First-principles data

Li2TaNbO6 [Amm2] / SevenNet-0 (machine-learned potential) / formation energy: -2.50 eV/atom
6R-CaGe2 [R-3m] / DFT (r2SCAN) / volume: 23.4 Å³/atom
Sn2LaKO6 [Pmm2] / MACE-MPA-0 (machine-learned potential) / bulk modulus: 148 GPa
Ba2Zr6BCl17 [I4/m], -2.4% biaxial strain in the (110) plane / DFT-PBEsol / lattice constant c: 9.610 Å / density: 3.832 g/cm³ / mean distance to the nearest neighbour: 2.515 Å / shortest distance from Zr to its first shell of neighbours: 2.277 Å / longest distance from Zr to its first shell of neighbours: 2.645 Å / strain normal to the (110) plane: 1.220 % [measured: unstrained Ba2Zr6BCl17 (I4/m): a = 11.473, c = 9.881 Å (diffraction)]
ZnMg2O3 [C2/m] / DFT (r2SCAN) / volume: 9.4 Å³/atom
Sn2CoMnO6 [R3], biaxially strained by -3.6% in the (0001) plane / DFT-PBEsol / calculated band gap: 0.00 eV
In2PAs [Pmm2], +3% biaxial strain in the (001) plane / DFT-PBEsol / calculated band gap: 0.00 eV
MgSnCSe [R3m], -0.8% uniaxial strain along [11-20] / MACE-MPA-0 (machine-learned potential) / energy relative to the unstrained cell: 0.367 meV/atom / uniaxial stress, positive in tension: -0.679 GPa